{"compound": "RuO2", "space_group": "P42/mnm", "system": "uniaxial [110] strain of +1.5%", "method": "DFT-LDA", "density of states within about 0.2 eV of the Fermi level [states/eV per atom]": 0.599, "energy relative to the unstrained cell [meV/atom]": 2.977, "uniaxial stress, positive in tension [GPa]": 6.810}
{"compound": "bcc Sn", "method": "rSCAN", "density of states within about 0.2 eV of the Fermi level [states/eV per atom]": 0.555, "mean Fermi velocity [10⁵ m/s]": 15.44, "energy relative to the diamond structure [meV/atom]": 251.1}
{"compound": "CsCl-type YZn", "method": "PW91", "density of states within about 0.2 eV of the Fermi level [states/eV per atom]": 1.140, "mean Fermi velocity [10⁵ m/s]": 2.923, "Drude plasma energy (mean over directions) [eV]": 4.149, "resistivity times mean free path, ρλ (mean over directions) [10⁻¹⁶ Ω m²]": 10.22}
{"compound": "V2AlC MAX phase", "system": "at 9 GPa", "method": "DFT (PBEsol)", "density of states within about 0.2 eV of the Fermi level [states/eV per atom]": 0.515}
{"compound": "IrCu2", "space_group": "I4/mmm", "method": "r2SCAN meta-GGA", "density of states within about 0.2 eV of the Fermi level [states/eV per atom]": 0.830, "mean Fermi velocity [10⁵ m/s]": 3.939, "Drude plasma energy (mean over directions) [eV]": 6.688, "Drude plasma energy (in the basal plane) [eV]": 7.752, "Drude plasma energy (along c) [eV]": 3.741, "resistivity times mean free path, ρλ (mean over directions) [10⁻¹⁶ Ω m²]": 6.963}
{"compound": "TiAl2", "space_group": "Cmcm", "method": "LDA (VWN)", "density of states within about 0.2 eV of the Fermi level [states/eV per atom]": 0.728}
{"compound": "TiAl3-type TaGa3", "method": "r2SCAN meta-GGA", "density of states within about 0.2 eV of the Fermi level [states/eV per atom]": 0.158, "mean Fermi velocity [10⁵ m/s]": 3.870, "Drude plasma energy (mean over directions) [eV]": 2.462, "Drude plasma energy (along c) [eV]": 2.431, "resistivity times mean free path, ρλ (mean over directions) [10⁻¹⁶ Ω m²]": 43.20, "resistivity times mean free path, ρλ (in the basal plane) [10⁻¹⁶ Ω m²]": 46.91}
{"compound": "alpha-WB", "space_group": "I41/amd", "method": "DFT (PBE)", "density of states within about 0.2 eV of the Fermi level [states/eV per atom]": 0.314}
{"compound": "InGaNAs", "space_group": "Pmm2", "method": "r2SCAN meta-GGA", "density of states within about 0.2 eV of the Fermi level [states/eV per atom]": 0.207, "mean Fermi velocity [10⁵ m/s]": 4.909, "Drude plasma energy (mean over directions) [eV]": 2.998, "resistivity times mean free path, ρλ (mean over directions) [10⁻¹⁶ Ω m²]": 30.65}
{"compound": "PdTi", "space_group": "P4/mmm", "method": "DFT-LDA", "density of states within about 0.2 eV of the Fermi level [states/eV per atom]": 1.165, "mean Fermi velocity [10⁵ m/s]": 3.926}
{"compound": "Ru3Ag", "space_group": "P4/mmm", "method": "DFT (PBEsol)", "density of states within about 0.2 eV of the Fermi level [states/eV per atom]": 1.283, "shear modulus (Hill average) [GPa]": 116.4, "Young's modulus (Hill average) [GPa]": 302.1, "elastic constant C11 [GPa]": 454.8, "elastic constant C12 [GPa]": 130.6, "elastic constant C13 [GPa]": 191.0}
{"compound": "LiPtAl2", "space_group": "Fm-3m", "method": "DFT-LDA", "density of states within about 0.2 eV of the Fermi level [states/eV per atom]": 0.236, "mean Fermi velocity [10⁵ m/s]": 10.08}
{"compound": "CaPt5", "space_group": "P6/mmm", "method": "WC+SOC", "density of states within about 0.2 eV of the Fermi level [states/eV per atom]": 0.594}
{"compound": "CaGa", "space_group": "Cmcm", "method": "BLYP", "density of states within about 0.2 eV of the Fermi level [states/eV per atom]": 0.594, "mean Fermi velocity [10⁵ m/s]": 4.510}
{"compound": "face-centered cubic Au", "system": "at 12 GPa", "method": "DFT-LDA", "density of states within about 0.2 eV of the Fermi level [states/eV per atom]": 0.270, "mean Fermi velocity [10⁵ m/s]": 13.68}
{"compound": "alpha-Sc", "system": "at 6 GPa", "method": "r2SCAN meta-GGA", "density of states within about 0.2 eV of the Fermi level [states/eV per atom]": 1.626, "mean Fermi velocity [10⁵ m/s]": 2.853}
{"compound": "TaNb2N3", "space_group": "P-62m", "system": "constrained to the TaW2N3 lattice", "method": "WC", "density of states within about 0.2 eV of the Fermi level [states/eV per atom]": 0.079}
{"compound": "Ta2Si", "space_group": "I4/mcm", "method": "DFT-LDA", "density of states within about 0.2 eV of the Fermi level [states/eV per atom]": 0.560}
{"compound": "SnTe", "space_group": "R-3m", "system": "on the lattice of GeTe", "method": "DFT (PBE)", "remark": "doubtful", "density of states within about 0.2 eV of the Fermi level [states/eV per atom]": 0.081}
{"compound": "Ti2MoCN2", "space_group": "I4/mmm", "method": "DFT (PBEsol)", "density of states within about 0.2 eV of the Fermi level [states/eV per atom]": 0.429, "shear modulus (Hill average) [GPa]": 190.3, "Young's modulus (Hill average) [GPa]": 475.6, "elastic constant C11 [GPa]": 584.7, "elastic constant C12 [GPa]": 260.8, "elastic constant C13 [GPa]": 127.2}
{"compound": "IrO2", "space_group": "P42/mnm", "system": "at 9 GPa", "method": "r2SCAN meta-GGA", "density of states within about 0.2 eV of the Fermi level [states/eV per atom]": 0.450}
{"compound": "Sr2CuO3", "space_group": "Immm", "method": "DFT (PBEsol)", "density of states within about 0.2 eV of the Fermi level [states/eV per atom]": 0.117, "shear modulus (Hill average) [GPa]": 60.06, "Young's modulus (Hill average) [GPa]": 151.9, "Poisson's ratio (Hill average)": 0.265, "longitudinal speed of sound in a polycrystal [km/s]": 5.812, "transverse speed of sound in a polycrystal [km/s]": 3.287}
{"compound": "face-centered cubic Li", "experiment": "Li (Im-3m): plasma energy = 6.4 eV (by fitting optical data)", "method": "DFT-LDA", "density of states within about 0.2 eV of the Fermi level [states/eV per atom]": 0.505, "mean Fermi velocity [10⁵ m/s]": 7.812, "Drude plasma energy (mean over directions) [eV]": 6.578, "resistivity times mean free path, ρλ (mean over directions) [10⁻¹⁶ Ω m²]": 9.416}
{"compound": "Ta3HfC4", "space_group": "P4/mmm", "system": "on the lattice of Ta3TiC4", "method": "revPBE", "density of states within about 0.2 eV of the Fermi level [states/eV per atom]": 0.296}